Computed values

With r2SCAN, we obtain for hexagonal tungsten tetraboride in P6_3/mmc (no spin) a density of 9.13 g/cm³, a cohesive energy of 6.79 eV/atom and a states at Fermi level of 0.09 per eV per atom.
With r²SCAN+rVV10, we obtain for tetragonal BaBiO2Cl in P-4m2 a volume of 21.7 Å³ per atom.
With r2SCAN, we obtain for CsNaLi2(N3)4 in C2 a density of 2.15 g/cm³, an energy above competing phases of 79 meV/atom and a cohesive energy of 4.01 eV/atom.
Calculations on monoclinic lithium cobalt silicate in Pm with r²SCAN+U yield a density of 3.33 g/cm³.
Calculations on monoclinic Cs2NiO2(O2) in C2/c with r²SCAN+U yield a calculated least direct gap of 0.65 eV.
Calculations on K2Cr3F9 in P1 with r²SCAN+U yield a volume of 14.3 Å³ per atom.
Calculations on orthorhombic CeTl in Cmcm with r2SCAN yield a largest atomic moment of 1.13 μB, a magnetisation of 0.00 T, a size of the spin polarisation at Fermi level of 0.0 % and a lead of parallel spins over the best other order of -1 meV per magnetic atom.
Calculations on Pd2(OH)F3 in P21 with r2SCAN yield a volume of 11.9 Å³ per atom.
With r2SCAN, we obtain for tetragonal YCd2As in P4/mmm a formation energy of -0.78 eV per atom.
With r²SCAN+rVV10, we obtain for PbIBr in Pnma a magnetic moment of 0.00 μB per atom.
With r²SCAN with spin-orbit coupling, we obtain for LiGaSe2 in I-42d a band gap with spin-orbit coupling in r2SCAN of 2.49 eV. Experimentally, it has a band gap of 3.3 eV (powder, diffuse reflectance).
With HSE06 with spin-orbit coupling, we obtain for gamma-cesium tin bromide a calculated band gap of 0.79 eV.
With r²SCAN+rVV10, we obtain for monoclinic rubidium dititanate in C2/m a shear modulus of 35.2 GPa and a Young's modulus of 90.4 GPa.
With HSE06, we obtain for Mg2H3(BH4) in C2 a calculated least direct gap of 5.19 eV.
With r²SCAN+U, we obtain for Ba3SrCo4O12 in Pmm2 a density of 5.95 g/cm³ and an energy above competing phases of 10 meV/atom.
Calculations on W2Te3S in P1 (no spin) with r²SCAN+rVV10 yield a formation energy of -0.27 eV per atom.
Calculations on rhombohedral RbBiS2 in R-3m with r2SCAN yield a formation energy of -0.91 eV per atom.
Calculations on tetragonal ScAgSn2 in P4/mmm with r2SCAN yield a formation energy of -0.32 eV per atom.
With HSE06, we obtain for tetragonal Cs2AgNiF6 in P4/mmm a magnetic moment of 0.00 μB per atom.
Calculations on I-Cu2WS4 in I-42m with HSEsol yield a formation energy of -0.51 eV per atom.
With r2SCAN, we obtain for C15 LaOs2(110) in Fd-3m a work function of 3.34 eV.
With PBE, we obtain for cubic MgNi2Ga in Fm-3m a formation energy of -0.32 eV per atom.
Calculations on ν-DyBO3 in P-1 with r2SCAN (remark: 4f moments left out) yield a magnetic moment of 0.00 μB per atom.
Calculations on orthorhombic Cs3AgSn4 in Ama2 with PBE yield a density of 4.28 g/cm³, an energy above competing phases of 54 meV/atom and a cohesive energy of 2.42 eV/atom.